First-principles data

Calculations on In$_{3}$N$_{2}$P (P3m1) with PET-OMat-S (machine-learned potential) yield a formation energy per atom of 0.1 eV atom⁻¹. Calculations on Na$_{3}$Li$_{3}$Bi$_{2}$ (P3m1) with DFT (PBE) (remark: without LO-TO splitting) yield an ω$_{max}$(Γ) of 292 1/cm. Calculations on C15b MgCu$_{4}$Sn (at 16 GPa) with RPBE+D3 (remark: doubtful) yield a N(E) within ~0.2 eV of E$_{F}$ of 0.136 states/eV per atom. With SCAN, we obtain for Na3AuO (Pm-3m) a volume per atom of 19 A^3/atom. Calculations on zinc-blende BeS with PET-OMAD-S (machine-learned potential) yield a Hill-averaged shear modulus G$_{H}$ of 62.56 GPa, a polycrystalline Young's modulus (Hill) of 153.2 GPa, an elastic modulus C$_{11}$ of 151.3 GPa, an elastic modulus C$_{12}$ of 63.28 GPa, an elastic modulus C$_{44}$ of 79.15 GPa and an isotropic Poisson ratio (VRH) of 0.224. Calculations on Au$_{3}$Cu (Pm$\bar{3}$m) with r2SCAN meta-GGA yield an average v$_{F}$ of 9.648 10⁵ m/s, a Hill-averaged shear modulus G$_{H}$ of 30.14 GPa, a polycrystalline Young's modulus (Hill) of 84.95 GPa, an elastic modulus C$_{11}$ of 181.0 GPa, an elastic modulus C$_{12}$ of 142.9 GPa and an elastic modulus C$_{44}$ of 41.01 GPa. With PET-OMat-S (machine-learned potential), we obtain for B$_{2}$NP (P3m1) an elastic modulus C$_{44}$ of 162.9 GPa. With r²SCAN+D3(BJ), we obtain for SbBP2 (P3m1) (on the lattice of AlBP2) a N(E) within ~0.2 eV of E$_{F}$ of 0.469 states/eV per atom. Calculations on cubic LaCoO$_{3}$ with WC yield a volume per atom of 11 A^3/atom. As measured, it has a volume of 11.15 Å³/atom (diffraction). With WC, we obtain for ZrSnSe$_{4}$ (Cmmm) (at 6 GPa) a N(E) within ~0.2 eV of E$_{F}$ of 0.173 states/eV per atom. Calculations on alpha-Ti (P63/mmc) with DFT (PBEsol) yield a N(E) within ~0.2 eV of E$_{F}$ of 1.061 states/eV per atom, an average v$_{F}$ of 2.594 10⁵ m/s, a Hill-averaged shear modulus G$_{H}$ of 44.64 GPa, a polycrystalline Young's modulus (Hill) of 119.0 GPa, an elastic modulus C$_{11}$ of 178.3 GPa and an elastic modulus C$_{12}$ of 93.01 GPa. When it is measured, the shear modulus is 45.6 GPa (α (hcp), 293 K), the Young's modulus is 117 GPa (hcp), the C11 is 162.4 GPa (α, hexagonal close-packed, single crystal, 298 K, adiabatic) and the C12 is 93 GPa (hexagonal, single crystal). Calculations on MoAs (P6$_{3}$/mmc) with SevenNet-l3i5 (machine-learned potential) yield a formation energy per atom of -0.1 eV atom⁻¹. With PET-OMat-S+D3(BJ) (machine-learned potential), we obtain for CrO$_{3}$ (Ama2) (-3.6% biaxial strain in the (001) plane, other dimensions held) an energy relative to the unstrained structure of 8.558 meV/atom and a ⟨σ$_{∥}$⟩ (tension positive) of -2.826 GPa. With DFT (PBE), we obtain for GaAlSb$_{2}$ (C2/m) a bulk elastic modulus of 51 GPa. Calculations on MgZnS$_{2}$ (R$\bar{3}$m) with vdW-DF-C09 yield a volume per atom of 17 A^3/atom. With DFT-LDA, we obtain for a 2D form of GeSb$_{2}$Se$_{2}$Te$_{2}$ (-1.5% uniaxial strain along a shortest lattice vector) (remark: doubtful) a VBM depth below vacuum of 6.0 eV.